{"formula": "In2Cu2NiPdZr2", "sg": "P-4m2, No. 115", "xc": "OFR2", "average DOS within approximately ±0.2 eV of the Fermi level [states/eV per atom]": 0.417}
{"formula": "TaNb2Mo5", "sg": "I4/mmm", "xc": "PET-OMat-S (machine-learned potential)", "mean atomic volume [Å³/atom]": 16.6}
{"formula": "VCu2TeS3", "sg": "Cm, No. 8", "case": "-0.75% biaxial strain in the (001) plane", "xc": "rVV10", "mean atomic volume [Å³/atom]": 22.5}
{"formula": "PdCu3", "sg": "I4/mmm", "xc": "N12", "product of resistivity and electron mean free path in the ab plane [10⁻¹⁶ Ω m²]": 9.345, "ρ0 × λ (∥ c) [10⁻¹⁶ Ω m²]": 7.894}
{"formula": "HgCdMg2Se4", "sg": "Pm, No. 6", "case": "+1% biaxial strain in the (100) plane", "xc": "PBEsol", "remark": "without LO-TO splitting", "top zone-centre optical mode [cm-1]": 288}
{"formula": "Rh4Ni", "sg": "Immm", "xc": "HSE06", "lowest optical phonon frequency at Γ (imaginary shown as negative) [cm-1]": 114.0}
{"formula": "InHg2AgSe3S", "sg": "Cm, No. 8", "xc": "r2SCAN", "ω_max(Γ) of the simulation cell [cm-1]": 286.4, "ΔH_mix relative to AgHg2InS4 (I-42m) and AgHg2InSe4 (I-42m) [meV atom⁻¹]": 1.568}
{"formula": "InCsS2", "sg": "I4/mcm, No. 140", "xc": "optB88-vdW", "calculated smallest direct gap [eV]": 2.003}
{"formula": "AlZnY4", "sg": "P4/mmm, No. 123", "xc": "r2SCAN", "formation energy per atom [eV per atom]": -0.27}
{"formula": "AgBa2O2F", "sg": "R-3m, No. 166", "xc": "PBEsol", "remark": "without LO-TO splitting", "top zone-centre optical mode [cm-1]": 546}
{"formula": "NiMn2Cr", "sg": "Fm-3m, No. 225", "xc": "MEAM (force field)", "polycrystalline shear modulus in the Voigt-Reuss-Hill approximation [GPa]": 34.60, "Hill-averaged Young's modulus [GPa]": 96.80, "single-crystal elastic constant C11 [GPa]": 166.7, "single-crystal elastic constant C12 [GPa]": 156.3, "single-crystal elastic constant C44 [GPa]": 91.97, "ν_VRH": 0.399}
{"formula": "zinc-blende CdS", "sg": "F-43m, No. 216", "case": "+2.4% uniaxial strain along [111], other dimensions held", "xc": "TASK", "calculated band gap [eV]": 2.52, "expt.": "unstrained CdS (sphalerite, F-43m): band gap 2.42 eV (298 K)"}
{"formula": "AuS2Cl", "sg": "C222_1, No. 20", "xc": "SevenNet-0+D3(BJ) (machine-learned potential)", "formation energy per atom [eV per atom]": -0.23}
{"formula": "BiIn2LaTe4", "sg": "P2/m, No. 10", "xc": "BEEF-vdW", "remark": "doubtful: the pseudopotential, basis or grid may have caused an error; without LO-TO splitting", "top zone-centre optical mode [cm-1]": 134}
{"formula": "stannite Cu2CdSiTe4", "sg": "I-42m", "case": "+3% biaxial strain in the (110) plane, other dimensions held", "xc": "HISS+SOC", "calculated band gap [eV]": 1.24}
{"formula": "TlLi2AsI6", "sg": "R-3, No. 148", "xc": "DD-r²SCANH", "calculated band gap [eV]": 2.98}
{"formula": "HfRuI6", "sg": "P-31m", "case": "+1.5% biaxial strain in the (0001) plane", "xc": "HISS", "calculated smallest direct gap [eV]": 3.310}
{"formula": "Ba2SeH2", "sg": "P-3m1, No. 164", "case": "at 4 GPa", "xc": "PBEsol", "calculated band gap [eV]": 1.81}
{"formula": "Nb3V3C5N", "sg": "P4/mmm", "xc": "HSE06", "average DOS within approximately ±0.4 eV of the Fermi level [states/eV per atom]": 0.420}
{"formula": "columbite TiO2", "case": "+3.6% shear strain between [001] and [100]", "xc": "PBEsol", "calculated band gap [eV]": 2.64, "expt.": "TiO2 (Pbcn): band gap 3.18 eV (powder, nanostructure, valence-loss EELS and UV-VIS diffuse reflectance)"}
{"formula": "Mo3Nb2Si", "sg": "Cmmm, No. 65", "xc": "PET-OMat-S (machine-learned potential)", "formation energy per atom [eV per atom]": -0.12}
{"formula": "Co2Ru3Ta", "sg": "P-6m2, No. 187", "xc": "PBEsol", "magnetic moment per atom [μB/atom]": 0.35}
{"formula": "Cd4MgS5", "sg": "R3m, No. 160", "xc": "PBEsol", "calculated smallest direct gap [eV]": 1.260}
{"formula": "MgAuGa", "sg": "F-43m", "xc": "r2SCAN", "a-axis lattice constant [Å]": 6.195, "D_calc [g/cc]": 8.130, "average distance from each atom to its closest neighbor [Å]": 2.683, "average bond length from Ga to its 4 closest atoms [Å]": 2.683}